{"compound": "O20Sn9Ti", "space_group": "C2/m", "method": "r2SCAN meta-GGA", "atomic volume [Å3/atom]": 11.9}
{"compound": "CrCu6O8", "space_group": "Fm-3m", "method": "r2SCAN+U", "atomic volume [Å3/atom]": 12.3}
{"compound": "Co4Nb4Si7", "space_group": "I4/mmm", "method": "r2SCAN meta-GGA", "atomic volume [Å3/atom]": 12.9}
{"compound": "CdTe2Zn", "space_group": "I-42d", "method": "r2SCAN+rVV10", "atomic volume [Å3/atom]": 31.2}
{"compound": "CaCu3Ti4O12", "space_group": "Im-3", "method": "HSE06 hybrid DFT", "atomic volume [Å3/atom]": 10.0, "measured": "volume 10.09 Å³/atom (diffraction)"}
{"compound": "cubic Laves phase HfW2", "method": "r2SCAN meta-GGA", "atomic volume [Å3/atom]": 18.2, "measured": "volume 18.28 Å³/atom (diffraction)"}
{"compound": "Ta4Nb4Ru", "space_group": "I4/mmm", "method": "r2SCAN meta-GGA", "atomic volume [Å3/atom]": 17.4}
{"compound": "F5InMg", "space_group": "C2/c", "method": "r2SCAN+rVV10", "atomic volume [Å3/atom]": 13.8}
{"compound": "Ni3Fe2(SeO3)6·2H2O", "space_group": "P-1", "method": "r2SCAN+U+rVV10", "atomic volume [Å3/atom]": 11.8}
{"compound": "KBaBiO4", "space_group": "I4mm", "method": "r2SCAN meta-GGA", "atomic volume [Å3/atom]": 17.2}
{"compound": "O6SnTi2", "space_group": "P21/c", "method": "r2SCAN meta-GGA", "atomic volume [Å3/atom]": 11.0}
{"compound": "Mn6ZnGeN2", "space_group": "P4/mmm", "system": "no spin", "method": "r2SCAN meta-GGA", "atomic volume [Å3/atom]": 10.3}
{"compound": "Zr3TaGa2N2", "space_group": "P3m1", "method": "r2SCAN meta-GGA", "atomic volume [Å3/atom]": 15.5}
{"compound": "GeNi4O8Ti", "space_group": "F-43m", "method": "r2SCANh", "atomic volume [Å3/atom]": 10.1}
{"compound": "Nb5S4", "space_group": "I4/m", "method": "r2SCAN meta-GGA", "atomic volume [Å3/atom]": 17.3}
{"compound": "ZnPdSeO6", "space_group": "P-31c", "method": "r2SCAN+rVV10", "atomic volume [Å3/atom]": 10.3}
{"compound": "B4Co4Na", "space_group": "P42/n", "method": "r2SCAN meta-GGA", "atomic volume [Å3/atom]": 9.7}
{"compound": "Cr2Ga6Zr3", "space_group": "Pmmn", "method": "DFT (PBEsol)", "atomic volume [Å3/atom]": 16.1}
{"compound": "LiS2Sb", "space_group": "C2/c", "method": "r2SCAN meta-GGA", "atomic volume [Å3/atom]": 21.6}
{"compound": "Na2O5Ti2", "space_group": "C2/m", "method": "r2SCAN meta-GGA", "atomic volume [Å3/atom]": 13.5}
{"compound": "Al2LiRh", "space_group": "Fm-3m", "method": "r2SCAN meta-GGA", "atomic volume [Å3/atom]": 13.4, "measured": "volume 13.35 Å³/atom (diffraction)"}
{"compound": "B2CoNb", "space_group": "Pnma", "method": "DFT (PBEsol)", "atomic volume [Å3/atom]": 9.4, "measured": "volume 9.72 Å³/atom (diffraction)"}
{"compound": "CdMgTe2", "space_group": "P-4m2", "method": "r2SCAN+rVV10", "atomic volume [Å3/atom]": 34.0}
{"compound": "B2Mg3Rh5", "space_group": "P4/mbm", "method": "r2SCAN meta-GGA", "atomic volume [Å3/atom]": 13.0}